Simulation summary

compound & space group & case & method & remark & maximum zone-center phonon frequency (no LO-TO splitting) [cm-1] & lab value \\
\hline
3R-NbSe$_{2}$ & - & - & optPBE-vdW & without LO-TO splitting & 268 & - \\
chalcopyrite AgGaS$_{2}$ & - & +2.4% uniaxial strain parallel to [110] & r2SCAN & without LO-TO splitting & 360 & unstrained AgGaS2 (I-42d): highest zone-centre phonon 368 cm⁻¹ (a transverse E mode) \\
NaRbBi$_{2}$S$_{4}$ & C2 & - & PET-OMAD-S (machine-learned potential) & without LO-TO splitting & 262 & - \\
Mg$_{4}$HgS$_{2}$Se$_{3}$ & R3m & - & PET-OMAD-S (machine-learned potential) & without LO-TO splitting & 369 & - \\